{"compound": "ReMoO6", "space_group": "P4mm", "method": "PBEsol", "theoretical density [g/cm³]": 5.814, "lattice parameter along the a axis [angstrom]": 5.330, "cell length c [angstrom]": 3.801}
{"compound": "lanthanum yttrium oxide", "space_group": "P21/m, No. 11", "method": "PBE0@PBE", "calculated E_g^dir [eV]": 6.701}
{"compound": "cubic MoBaO3", "method": "LDA (VWN)", "calculated electronic band gap [eV]": 0.00}
{"compound": "SnAl", "space_group": "P3m1, No. 156", "method": "r²SCAN", "calculated electronic band gap [eV]": 0.00}
{"compound": "Pb4SSeTe2", "space_group": "P2/m, No. 10", "system": "[100], [010] shear strain component = +3.6%", "method": "PET-MAD-S 1.6 (machine-learned potential)", "ΔE vs. the undeformed cell [meV atom⁻¹]": 3.085, "shear stress σ_s [GPa]": 0.873}
{"compound": "antimony telluride", "system": "2D slab, +1% in-plane uniaxial strain perpendicular to the shortest lattice vector", "method": "HSE06@PBE", "electron affinity (EA) [eV]": 3.82}
{"compound": "Ti3LiS6", "space_group": "P-3m1, No. 164", "system": "fixed LiMo3S6 cell", "method": "PBE+D3(BJ)", "electronic DOS in a window of about ±0.2 eV centered on the Fermi energy [states/eV per atom]": 0.318}
{"compound": "Al7InN8", "space_group": "P3m1, No. 156", "system": "(10-10)-plane biaxial strain: -2%", "method": "PBEsol", "cell length c [angstrom]": 20.04, "theoretical density [g/cm³]": 4.012, "mean nearest-neighbor separation [angstrom]": 1.886, "shortest In nearest-neighbour distance [angstrom]": 2.034, "distance from In to its farthest first-shell neighbor [angstrom]": 2.165, "lattice strain perpendicular to the (10-10) planes [%]": 1.408}
{"compound": "AgTmGe", "space_group": "P-62m, No. 189", "system": "(0001)-plane biaxial strain: -3%", "method": "LDA", "electronic DOS in a window of about ±0.2 eV centered on the Fermi energy [states/eV per atom]": 3.859, "spin polarization around the Fermi energy [%]": -88.37, "highest spin magnetic moment among all atomic sites [μB]": 1.367, "ΔE vs. the undeformed cell [meV atom⁻¹]": 15.39, "mean in-plane normal stress in the tension-positive convention [GPa]": -4.638, "experiment": "unstrained AgTmGe (hexagonal distorted kagome, P-62m): ordered moment 6.3 μB (single crystal, for Tm, 2 K, single-crystal neutron diffraction refinement)"}
{"compound": "Zn3PbSe2Te2", "space_group": "Pm, No. 6", "method": "SevenNet-l3i5 (machine-learned potential)", "formation energy from the elements [eV atom⁻¹]": -0.49}
{"compound": "In2GaPAs2", "space_group": "I-4m2", "method": "LDA", "formation energy from the elements [eV atom⁻¹]": -0.24}
{"compound": "ReCoPb2O6", "space_group": "I4/m, No. 87", "method": "SevenNet-0 (machine-learned potential)", "remark": "without LO-TO splitting", "highest optical phonon frequency at Γ [cm-1]": 666}